Formula	Symmetry	System	Theory	Remark	Result	measured
CaSc₂ZrO₆	I4̄2m	-	PBEsol	-	atomic volume 12 Å3/atom	-
CaSn₂ZnO₄	I4mm	ε_biax = +1% in the (001) plane	PBE+D3(BJ)	-	cell parameter a 5.613 Å; cell parameter along the c axis 8.984 Å; mass per unit volume 4.773 g/cm³; mean nearest-neighbour distance 2.098 Å; shortest Zn–neighbor distance in the first coordination shell 2.009 Å; longest Zn–neighbour distance in the first coordination sphere 2.009 Å	-
PdNiGe₂	P2₁/m	under uniaxial strain of -2.25% in the [010] direction	LDA	-	mean density of states in a window of roughly ±0.2 eV centred on EF 0.357 states/eV per atom	-
ordered Cd₀.₅Zn₀.₅Se	R3̄m	-	PBEsol	-	⟨vF⟩ 4.324 10⁵ m/s	-
HfMoO5	Pm	+1.5% biaxial strain in the (001) plane	PET-OMat-S+D3(BJ) (machine-learned potential)	-	atomic volume 14 Å3/atom	-
rhombohedral graphite (C)	R-3m	+1.5% biaxial strain in the (0001) plane	GFN1-xTB (tight binding)	-	atomic volume 9 Å3/atom	unstrained C (R-3m): volume = 8.74 Å³/atom (diffraction)
Be₃CuO₄	Amm2	-	SevenNet-0 (machine-learned potential)	-	lowest optical phonon frequency at Γ (imaginary shown as negative) 84.49 cm^-1	-
Hf₃Ag	Pm3̄m	-	PBE	without LO-TO splitting	highest phonon wavenumber at q = 0 (without LO–TO splitting) 153 cm^-1	-
zinc-blende AlN	-	-	GW (G₀W₀@PBE)	-	calculated energy gap 4.6 eV	band gap = 5.4 eV (zincblende, indirect)
TiSnSe4	-	sheet, +1.2% biaxial strain in its plane	LDA	-	work function φ 5.9 eV	-
MnFe₂Pt₃Ni₆	Pmm2	-	PBEsol	-	atomic volume 12 Å3/atom	-
ordered Mg₀.₂₅Cd₀.₃₇₅Hg₀.₃₇₅S	P222	using the Mg₂Cd₃Hg₃Se₈ cell parameters	PBE	-	conduction-band effective mass 0.09 mₑ	-
TiSnSe	P3m1	using the TiSnS cell parameters	PBEsol	-	mean nearest-neighbour distance 2.597 Å; average distance from the Se site to its 3 nearest neighbors 2.468 Å	-
ordered In₀.₅Ga₀.₅S	-	ultrathin sheet, εyy = +3%, other strain components zero, y in-plane and ⊥ shortest lattice vector	MS2	doubtful	ionization potential 6.3 eV	-
KLi₆BiO₆	R3̄m	under uniaxial strain of +1% in the [11̄00] direction	PBE	without LO-TO splitting	highest phonon wavenumber at q = 0 (without LO–TO splitting) 548 cm^-1	-
ScGa₂AlO₆	Cm	under 3 GPa pressure	MACE-MPA-0 (machine-learned potential)	-	atomic volume 10 Å3/atom	-
Ge₂As₂Te₅	P3̄m1	ε_biax = +1.6% in the (0001) plane	LDA	doubtful: the gap is so narrow that the bands may be crossed or inverted	calculated Eg^dir 0.193 eV	-
YTaO₄	P4̄m2	-	PBEsol	-	calculated Eg^dir 2.786 eV	YTaO4 (C2/c): optical gap = 5.0 eV (single crystal, absorption edge from Tauc plots of polarized transmittance)
AlAsO4	P3221	on the lattice of AlPO4	PBEsol	-	lowest optical phonon frequency at Γ (imaginary shown as negative) 48.71 cm^-1; orientationally averaged electronic relative permittivity εr,∞ 2.834; polarization-averaged long-wavelength refractive index 1.683; extraordinary minus ordinary refractive index 0.013	unstrained AlAsO4 (trigonal, P3121): refractive index = 1.596 (at 589.6 nm)
Ge₂BiGaTe₅	P3m1	under uniaxial strain of +1% in the [11̄00] direction	r2SCAN+rVV10	doubtful: the cells may differ in a second way, such as a distortion that only some of them made, so their differences needn't come from the stated change	mean nearest-neighbour distance 2.839 Å; shortest Ga–neighbor distance in the first coordination shell 2.720 Å; longest Ga–neighbour distance in the first coordination sphere 3.533 Å; average lateral strain -0.140 %	-
NaBaTiBiO6	F-43m	at 6 GPa	LDA	-	calculated energy gap 1.3 eV	-
ScHfFe₄	F4̄3m	ε_biax = +1.5% in the (110) plane	PBEsol	-	mean density of states in a window of roughly ±0.2 eV centred on EF 0.770 states/eV per atom; near-EF spin polarization 18.03 %; largest atomic spin magnetic moment 1.715 μB; ⟨σ∥⟩ (tension positive) 4.210 GPa	-
YInGa₂N₄	Pmmm	under 5 GPa pressure	PET-MAD-S 1.6 (machine-learned potential)	-	atomic volume 11 Å3/atom	-
ordered Ta₀.₅Nb₀.₅C	Imma	-	PBE	-	calculated energy gap 0.0 eV	-